Calculated properties

Task: estimate the HISS result for VOF (P41212).
Answer: calculated band gap 3.92 eV

Q: What does HSE03 give for a (100) film of ScAgGa (about 9 Å thick ({11-20} on the underlying hexagonal axes))?
A: The calculated band gap is 0.00 eV.

Q: What does r²SCAN+SOC give for HfMoSi (Pnma)?
A: The calculated band gap is 0.00 eV.

Q: What does r²SCAN give for the (110) surface of MgHfIr2 (Fm-3m) (6.7-Å-thick slab)?
A: The calculated band gap is 0.00 eV.

Task: estimate the HSEsol result for Y2GaSnGe (Cm).
Answer: calculated band gap 0.00 eV

Experimentally, SnS1.6Se0.4 (alloy, P-3m1) has an optical gap of 1.9 eV (300 K, piezoreflectance).
Q: What does LDA give for Sn5S8Se2 (C2/m) (remark: doubtful: the k-points may have missed a band edge, or a crossing of bands)?
A: The calculated band gap is 0.87 eV.

Task: estimate the r²SCAN+D3(BJ) result for the (001) surface of Pd6CuAl2 (Fmmm) (6.1 Å film).
Answer: calculated band gap 0.00 eV

Q: What does HSE06 give for the (001) surface of K2HgCl4 (C2/m) (20.6 Å film)?
A: The calculated band gap is 3.98 eV.

Q: What does HISS give for the (11-20) surface of ordered TaW0.5Mo0.5P2 (P-6m2) (8.1-Å-thick slab)?
A: The calculated band gap is 0.00 eV.

Q: What does optB88-vdW give for YRu2GeSi (I4mm)?
A: The calculated band gap is 0.00 eV.

Task: estimate the PBEsol result for Mn2IrPtSn2 (P-4m2).
Answer: calculated band gap 0.00 eV

Q: What does HSE06 give for the (100) surface of ZrNbSb (Pnma) (14.7-Å-thick slab)?
A: The calculated band gap is 0.00 eV.

Q: What does HSE06+D3(BJ) give for ordered CuSn0.5Ge0.5O3 (Pmm2)?
A: The calculated band gap is 0.00 eV.

Task: estimate the r²SCAN result for the (100) surface of Sc5In2Al (I4/mmm) (11.1-Å-thick slab).
Answer: calculated band gap 0.00 eV

Q: What does HSEsol give for the (0001) surface of NpCl3 (P63/m) (6.3 Å film) (remark: doubtful)?
A: The calculated band gap is 2.99 eV.

Q: What does r²SCAN give for Sb2SnTe3Se2 (P1)?
A: The calculated band gap is 1.20 eV.

Q: What does r²SCAN give for the (11-20) surface of La2Au6Al (P-3m1) (9.4-Å-thick slab)?
A: The calculated band gap is 0.00 eV.

Task: estimate the LDA result for the (10-10) surface of Mg3IrCu2 (P-3m1) (7.6-Å-thick slab).
Answer: calculated band gap 0.00 eV

Task: estimate the SCAN result for BaCaCoWO6 (F-43m).
Answer: calculated band gap 0.00 eV

Task: estimate the LDA result for the (001) surface of Ti6AuGa5 (Immm) (5.9-Å-thick slab).
Answer: calculated band gap 0.00 eV

In experiments on Ti3S (phase not stated), the band gap is 0 eV (metallic, no gap).
Q: What does HSE12 give for Ti3S (Cmcm)?
A: The calculated band gap is 0.00 eV.

Q: What does PBEsol give for Y6IrRhO14 (C2)?
A: The calculated band gap is 0.00 eV.

Q: What does HISS give for LaTi2Ga4 (I4/mmm)?
A: The calculated band gap is 0.00 eV.

Q: What does HSE06 give for a (110) film of PdSn (about 10 Å thick, with Si for the outermost Sn)?
A: The calculated band gap is 0.00 eV.

Q: What does HSE06 give for the (10-10) surface of La6InSn2 (P-62m) (7.5-Å-thick slab)?
A: The calculated band gap is 0.00 eV.

Task: estimate the WC result for PbCdSn2Se4 (Pmmm).
Answer: calculated band gap 0.00 eV

Q: What does r²SCAN give for the (100) surface of YHOSe (P21/m) (20.6-Å-thick slab)?
A: The calculated band gap is 2.58 eV.

Q: What does PBEsol give for ordered SrSe0.8Te0.2 (I4/m)?
A: The calculated band gap is 1.91 eV.

Q: What does HSE06 give for the (11-20) surface of MgPbS2 (R-3m) (5.8-Å-thick slab)?
A: The calculated band gap is 0.96 eV.

Task: estimate the r²SCAN result for In2Ga3As4Bi (F222).
Answer: calculated band gap 0.00 eV

Task: estimate the LDA result for Ta4CN3 (P-6m2).
Answer: calculated band gap 0.00 eV

Task: estimate the HSE12s result for YRh4Ga2Al (R-3m).
Answer: calculated band gap 0.00 eV